How well do first-principles methods describe CsYZnSe3 (Cmcm)?

### Band gap
| source | value | notes |
|---|---|---|
| DFT (LDA) | 1.95 eV | calculated |
| GLLB-SC, on the r²SCAN+rVV10 structure | 3.80 eV | calculated |
| HSE06+D3 | 2.98 eV | calculated |
| DFT-PBE | 2.14 eV | calculated |
| an optimally tuned hybrid with spin-orbit coupling, on the r²SCAN+rVV10 structure | 3.71 eV | calculated |
| GW (G0W0@r²SCAN) | 3.79 eV | calculated |
| LC-ωPBE, on the r²SCAN+rVV10 structure | 7.71 eV | calculated |
| PBE0 | 3.80 eV | calculated |
| revPBE | 2.22 eV | calculated |
| DFT-PBEsol | 2.06 eV | calculated |
| revPBE+D3 | 2.21 eV | calculated |
| DFT-r2SCAN | 2.64 eV | calculated |
| optB88-vdW | 2.25 eV | calculated |
| PBE+D3 | 2.14 eV | calculated |
| expt. | 2.41 eV | optical gap, orthorhombic, (010) face |
| expt. | 2.29 eV | orthorhombic, single crystal, (001) face |

### Density
| source | value | notes |
|---|---|---|
| r²SCAN+rVV10 | 4.9 g/cm³ | calculated |
| DFT-r2SCAN | 4.75 g/cm³ | calculated |
| DFT-HSE06 | 4.7 g/cm³ | calculated |
| DFT-PBE | 4.64 g/cm³ | calculated |
| expt. | 4.864 g/cm³ | orthorhombic, single crystal, 153 K, X-ray density |

### Volume
| source | value | notes |
|---|---|---|
| SCAN | 30.3 Å³/atom | calculated |
| rev-vdW-DF2 | 29.67 Å³/atom | calculated |
| DFT-HSE06 | 30.84 Å³/atom | calculated |
| RPBE | 33.27 Å³/atom | calculated |
| rVV10 | 30.5 Å³/atom | calculated |
| B3LYP | 32.64 Å³/atom | calculated |
| DFT-PBE | 31.25 Å³/atom | calculated |
| DFT (LDA) | 27.8 Å³/atom | calculated |
| PBE0 | 30.8 Å³/atom | calculated |
| revTPSS | 30.35 Å³/atom | calculated |
| r²SCANh | 30.51 Å³/atom | calculated |
| r²SCAN+D4 | 30.04 Å³/atom | calculated |
| DFT-r2SCAN | 30.54 Å³/atom | calculated |
| DFT-PBEsol | 29.17 Å³/atom | calculated |
| expt. | 29.82 Å³/atom | 153 K, diffraction |